First-principles data

Q: What does rigid-ion Morse (force field) give for CuAlSn₂O₆ (R3, no. 146) (at 4 GPa) (remark: without LO-TO splitting)?
A: The highest-frequency Γ mode without LO–TO splitting is 837 cm⁻¹.

Q: What does sX-LDA give for xenon (Xe) (P6₃/mmc, no. 194) (remark: without LO-TO splitting)?
A: The highest-frequency Γ mode without LO–TO splitting is 49 cm⁻¹.

Task: estimate the GGA-PBEsol result for wurtzite CdTe (P63mc) (at 2 GPa) (remark: without LO-TO splitting).
Answer: highest-frequency Γ mode without LO–TO splitting 156 cm⁻¹
Experiment gives CdTe (F-43m) at ambient pressure a highest zone-centre phonon of 141 cm⁻¹ (Raman scattering).

Task: estimate the GGA-PBEsol result for Ca₂AuP (Fm3̄m, no. 225) (remark: without LO-TO splitting).
Answer: highest-frequency Γ mode without LO–TO splitting 201 cm⁻¹